Computed values

| crystal | symmetry | case | method | remark | result | experiment |
|---|---|---|---|---|---|---|
| monoclinic ordered Hf0.5Zr0.5S2 | P2/m | atomically thin sheet, 1 layer | vdW-DF-cx | doubtful | electron band mass 0.40 m0 | - |
| orthorhombic TiOBr | Pmmn | - | r2SCAN+rVV10 | - | atomic volume 17.9 A^3/atom | volume = 18.77 Å³/atom (diffraction) |